Simulation summary

Y2VPt3 (space group R-3m) by GGA-PBEsol => mean atomic volume 18.0 Å³/atom
WPt₂Cu (space group P4/mmm), -0.75% (100) biaxial strain by PET-OMAD-S (machine-learned potential) => mean atomic volume 14.1 Å³/atom
ScGa (space group P2₁/m) by PET-OMat-S (machine-learned potential) => mean atomic volume 20.2 Å³/atom [lab value: ScGa (Cmcm): volume 19.98 Å³/atom (diffraction)]
InGa₂AlP₄ (space group P4̄2m) by GGA-PBEsol => mean atomic volume 21.4 Å³/atom
MgCdCu₄O₆ (space group Pmm2) by HSE03 => mean atomic volume 10.9 Å³/atom
NaCaBi (space group F-43m) by MS2 => mean atomic volume 34.9 Å³/atom
Y₂NO (space group C2/m) by BEEF-vdW => mean atomic volume 14.5 Å³/atom
CaZrN₂ (space group R3̄m), 8 GPa by WC => mean atomic volume 12.6 Å³/atom